Computed values

SnPtS₄ in P3m1; HSE06@PBE; calculated widest band gap in the vicinity of the Fermi level 1.357 eV; calculated HOMO-LUMO energy gap ΔE_HL 1.357 eV
MgMoN₂ in P6₃/mmc; AM05; calculated widest band gap in the vicinity of the Fermi level 0.725 eV; calculated HOMO-LUMO energy gap ΔE_HL 0.725 eV
RbKCaH₄ in I4mm, neutral vacant K site (Va_K), cell size N_atoms = 35; DSH; calculated widest band gap in the vicinity of the Fermi level 4.421 eV; calculated HOMO-LUMO energy gap ΔE_HL 1.256 eV; total spin moment m_s of the cell 1 Bohr magnetons; largest atomic spin magnetic moment 0.357 Bohr magnetons
Be₂Ge₂PAs₃ in C2, In substituting for Ge (In_Ge), 25% In doping; HSE06; calculated widest band gap in the vicinity of the Fermi level 0.757 eV; calculated HOMO-LUMO energy gap ΔE_HL 0.000 eV
InGa3As3Sb in Amm2; HSE06; calculated widest band gap in the vicinity of the Fermi level 0.632 eV; calculated HOMO-LUMO energy gap ΔE_HL 0.632 eV
AgInS₂ in R3m, neutral vacant S site (Va_S) (6-fold site), cell size N_atoms = 28; HSE06; calculated widest band gap in the vicinity of the Fermi level 1.377 eV; calculated HOMO-LUMO energy gap ΔE_HL 1.377 eV; vs lab value: undoped AgInS2 (I-42d): band gap 1.86 eV (300 K, polarized electroreflectance)
InTaO4 in Pnc2, Hg substituting for In, 1 in 4; DSH; calculated widest band gap in the vicinity of the Fermi level 2.745 eV; calculated HOMO-LUMO energy gap ΔE_HL 2.599 eV; total spin moment m_s of the cell 1 Bohr magnetons; largest atomic spin magnetic moment 0.278 Bohr magnetons
In₃Ga₂Al₃As₈ in P222; HISS; calculated widest band gap in the vicinity of the Fermi level 1.720 eV; calculated HOMO-LUMO energy gap ΔE_HL 1.720 eV